{"formula": "C40 TaSi2", "sg": "P6422", "xc": "r²SCAN", "electron-phonon interaction constant λ_el-ph": 0.38, "partial λ of the lowest three phonon branches relative to λ_tot [%]": 31, "T_c [K]": 0.27, "superconducting Tc from anisotropic theory [K]": 0.29, "critical temperature T_c estimated with McMillan's equation [K]": 0.32, "Allen–Dynes T_c [K]": 0.32, "lab value": "superconducting temperature 0.353 K"}
{"formula": "ScZnAl₂", "sg": "P4/mmm", "xc": "r²SCAN", "electron-phonon interaction constant λ_el-ph": 0.20, "partial λ of the lowest three phonon branches relative to λ_tot [%]": 28, "T_c [K]": 0.00, "superconducting Tc from anisotropic theory [K]": 0.00, "phonon-enhanced Sommerfeld coefficient [mJ/(K² mol of formula units)]": 3.2, "N(E_F) for both spins [per eV per atom]": 0.29}
{"formula": "hexagonal magnesium diboride", "xc": "r²SCAN", "electron-phonon interaction constant λ_el-ph": 0.67, "partial λ of the lowest three phonon branches relative to λ_tot [%]": 10, "T_c [K]": 15, "superconducting Tc from anisotropic theory [K]": 39, "critical temperature T_c estimated with McMillan's equation [K]": 16, "Allen–Dynes T_c [K]": 17, "lab value": "electron–phonon coupling constant 0.89 (polycrystal, 87.7% dense, by McMillan's formula, McMillan formula with Tc = 39 K), superconducting temperature 39 K (natural boron isotope mixture)"}
{"formula": "FeCo", "sg": "Fd3̄m", "xc": "PBEsol", "electron-phonon mass enhancement parameter λ of minority-spin carriers": 0.79, "minority-spin transport electron-phonon coupling constant": 0.80}
{"formula": "MnNiSi", "sg": "Pnma", "xc": "PBEsol", "electron-phonon mass enhancement parameter λ of minority-spin carriers": 0.52, "minority-spin transport electron-phonon coupling constant": 0.54}
{"formula": "Sc5Ge3", "sg": "P63/mcm", "xc": "r²SCAN", "electron-phonon interaction constant λ_el-ph": 0.22, "partial λ of the lowest three phonon branches relative to λ_tot [%]": 13, "T_c [K]": 0.00, "superconducting Tc from anisotropic theory [K]": 0.00, "phonon-enhanced Sommerfeld coefficient [mJ/(K² mol of formula units)]": 13, "N(E_F) for both spins [per eV per atom]": 0.58}
{"formula": "molybdenum hemicarbide (Mo₂C)", "sg": "Pnnm", "xc": "r²SCAN", "electron-phonon interaction constant λ_el-ph": 0.74, "partial λ of the lowest three phonon branches relative to λ_tot [%]": 29, "T_c [K]": 7.9, "superconducting Tc from anisotropic theory [K]": 8.4, "critical temperature T_c estimated with McMillan's equation [K]": 8.6, "Allen–Dynes T_c [K]": 8.9, "lab value": "Mo2C (Pbcn): electron–phonon coupling constant 0.51 (polycrystal, by McMillan's formula, inverted McMillan formula); Mo2C (phase not stated): superconducting temperature 2.78 K"}
{"formula": "Ti2GaC MAX phase", "sg": "P63/mmc", "xc": "r²SCAN", "electron-phonon interaction constant λ_el-ph": 0.19, "partial λ of the lowest three phonon branches relative to λ_tot [%]": 20, "T_c [K]": 0.00, "superconducting Tc from anisotropic theory [K]": 0.00, "phonon-enhanced Sommerfeld coefficient [mJ/(K² mol of formula units)]": 3.6, "N(E_F) for both spins [per eV per atom]": 0.32}